{"formula": "Pb₃S₂Se", "sg": "No. 36", "case": "with the lattice vectors of Hg₃S₂Se", "xc": "r²SCAN", "remark": "doubtful: differences from other cells or methods may come from unequal k-meshes, smearings or other settings; without LO-TO splitting", "highest phonon wavenumber at q = 0 (without LO–TO splitting) [cm^-1]": 284}
{"formula": "gamma-GaSe", "xc": "HSE06+D3", "calculated direct gap Eg,dir [eV]": 1.904, "experimental value": "band gap 2.1 eV (Photoluminescence)"}
{"formula": "CaPbSO6", "sg": "P312", "xc": "PBEsol", "calculated electronic band gap [eV]": 1.62}
{"formula": "NaCaP", "sg": "F-43m", "xc": "SCAN", "remark": "doubtful", "reciprocal of the direction-averaged inverse hole effective mass [m_0]": 3.219}
{"formula": "VSi", "sg": "No. 62", "xc": "PBEsol", "N(E) within ~0.2 eV of EF [states/eV per atom]": 0.885}
{"formula": "CaAuAs", "sg": "P-6m2", "xc": "optPBE-vdW", "θD from elastic constants [K]": 203.3}
{"formula": "In₄BAs₃Sb₂", "sg": "No. 8", "xc": "PET-OMat-S (machine-learned potential)", "volume [Å³/atom]": 28.2}
{"formula": "Pd₂PtSc", "sg": "No. 123", "xc": "PBEsol", "incompressibility [GPa]": 188}
{"formula": "Al₆RhIrTi", "sg": "No. 99", "xc": "LDA", "N(E) within ~0.2 eV of EF [states/eV per atom]": 0.564}
{"formula": "Pt₂HfS₄Se₂", "sg": "No. 164", "xc": "optB86b-vdW", "reciprocal of the direction-averaged inverse hole effective mass [m_0]": 0.817}
{"formula": "PbCaSr₂S₄", "sg": "No. 10", "xc": "GLLB-SC", "calculated direct gap Eg,dir [eV]": 4.199}
{"formula": "SnNiCa", "sg": "No. 129", "xc": "SevenNet-l3i5 (machine-learned potential)", "volume [Å³/atom]": 22.9}